Computed values

With HSE06+BSE, we obtain for BeS (space group P42/mnm) (+1.5% biaxial strain in the (001) plane) an index of refraction at 589 nm (excitons included) of 2.409. Calculations on RbLuO2 (space group P63/mmc, #194) with HSE06+BSE yield an index of refraction at 589 nm (excitons included) of 1.952. Calculations on rocksalt strontium oxide (space group Fm-3m, #225) (applied [001]–[110] shear of +2.4%) with HSE06+BSE yield an index of refraction at 589 nm (excitons included) of 2.083. Experiment gives unstrained SrO (Fm-3m) a refractive index of 1.87 (average index). With HSE06+BSE, we obtain for orthorhombic zinc silicon nitride (applied [001]–[100] shear of +3.6%) an index of refraction at 589 nm (excitons included) of 2.302. In experiments on ZnSiN2 (Pna21), the refractive index is 2.18 (film, at 676.4 nm, in the basal plane, TM guided mode, assumed to be n_y). Calculations on Sr2SSe (space group P4/mmm, #123) ((110) in-plane biaxial strain of -0.75%) with HSE06+BSE yield an index of refraction at 589 nm (excitons included) of 2.460. Calculations on Ca2Y4SO7 (space group R3m, #160) (same cell size and shape as Ca2In4SO7) with G0W0+BSE yield an index of refraction at 589 nm (excitons included) of 1.996. With HSE06+BSE, we obtain for Al2O3 (space group P63/mmc) (at 12 GPa) an index of refraction at 589 nm (excitons included) of 1.766. Experiment gives Al2O3 (sapphire, R-3c) at ambient pressure a refractive index of 1.769 (at 589.3 nm, 293 K). With HSE06+BSE, we obtain for GaAl2N3 (space group I-4m2) (+1.6% uniaxial strain along [100]) an index of refraction at 589 nm (excitons included) of 2.289. In the lab, GaAl2N3 (alloy, P63mc) shows a refractive index of 2.174 (film, in the basal plane, prism coupling at 632.8 nm). With G0W0+BSE, we obtain for HfZr2GeO8 (space group Cmm2, #35) an index of refraction at 589 nm (excitons included) of 2.144. With G0W0+BSE, we obtain for Mg2SSe (space group R-3m, #166) ((0001) in-plane biaxial strain of -1%) an index of refraction at 589 nm (excitons included) of 2.562. With HSE06+BSE, we obtain for Mg3ZnO4 (space group P4/nmm, #129) (biaxially strained by -2.25% in the (001) plane, cell otherwise fixed) an index of refraction at 589 nm (excitons included) of 1.883. Calculations on Al3InN4 (space group P-43m, #215) with G0W0+BSE yield an index of refraction at 589 nm (excitons included) of 2.236. With HSE06+BSE, we obtain for HZO (space group P21/c, #14) an index of refraction at 589 nm (excitons included) of 2.201. Calculations on GaAl4N5 (space group Imm2) with HSE06+BSE yield an index of refraction at 589 nm (excitons included) of 2.178. Calculations on YAuSe2 (space group R-3m) with G0W0+BSE yield an index of refraction at 589 nm (excitons included) of 2.620. With HSE06+BSE, we obtain for MgInGaO4 (space group R3m) (-1% biaxial strain in the (0001) plane) an index of refraction at 589 nm (excitons included) of 1.966.